Computed values

With r²SCAN, we obtain for MgRuPBi (space group R3m) a DOS near E_F (about ±0.2 eV) of 0.557 states/eV per atom and an average band velocity magnitude at E_F of 5.109 10⁵ m/s. With PBE, we obtain for In2N3Y (space group P-3m1) an electron band mass of 0.14 m₀. With MACE-MPA-0 (machine-learned potential), we obtain for zinc-blende ZnS (-2% strain applied along the [111] axis) a mean atomic volume of 20.0 Å³ per atom. As measured, unstrained ZnS (F-43m) has a volume of 19.09 Å³/atom (diffraction). Calculations on CuN2TiTl (space group P-4m2) with r²SCAN yield a DOS near E_F (about ±0.2 eV) of 0.217 states/eV per atom. With HSE06@PBE, we obtain for Na2O6SnW (space group R-3) (biaxial ε_∥ = -1.5%, (0001) plane) a calculated min. direct gap of 5.007 eV. With PBEsol, we obtain for rock-salt lanthanum antimonide (biaxial ε_∥ = +1%, (001) plane) (remark: doubtful) a DOS near E_F (about ±0.2 eV) of 0.147 states/eV per atom. Calculations on CN3Ti8 (space group C222) with PBEsol yield a mean atomic volume of 12.5 Å³ per atom. Calculations on IrRuSi4 (space group P4/mmm) (constrained to the RuCoSi4 lattice) with PBE yield a DOS near E_F (about ±0.2 eV) of 0.557 states/eV per atom.